Computed values

| Formula | Space group | Case | Method | Remark | V/N [Å^3/atom] | expt. |
|---|---|---|---|---|---|---|
| rhombohedral AlInSe6Zn3 | R3, #146 | - | PBEsol | - | 24.1 | - |
| orthorhombic ordered Cd0.5Zn0.5Se | Pmc2_1, #26 | - | HSE06 | - | 26.0 | - |
| monoclinic PdPtSr4 | C2/m, #12 | - | PET-OMat-S (machine-learned potential) | - | 40.0 | - |
| trigonal Fe2Si | P-3m1, #164 | biaxial ε_∥ = +0.5%, (0001) plane | PBEsol | - | 10.5 | - |
| orthorhombic Mo2Ta | Cmcm, #63 | - | PBEsol | - | 16.0 | - |
| rhombohedral I3Sc | R-3, #148 | biaxial ε_∥ = -1.5%, (0001) plane | r²SCAN+D3(BJ) | - | 37.3 | - |
| cubic HgLiMgSb | F-43m, #216 | - | r2SCAN | - | 21.8 | - |
| trigonal CNSi2Zr4 | P-3m1, #164 | - | r2SCAN | - | 15.8 | - |
| tetragonal AuCMnSc2 | P4/mmm, #123 | at 2 GPa | HSE06 | not the ground state | 16.2 | - |
| cubic NbO2 | Pa-3, #205 | - | HSE06 | - | 10.6 | NbO2 (I41/a): volume = 11.72 Å³/atom (diffraction) |
| hexagonal PPdY | P6_3/mmc, #194 | biaxial ε_∥ = +2%, (0001) plane | r²SCAN+rVV10 | - | 19.0 | - |
| monoclinic CGe3Si3Sn | Cm, #8 | - | PBEsol | - | 19.4 | - |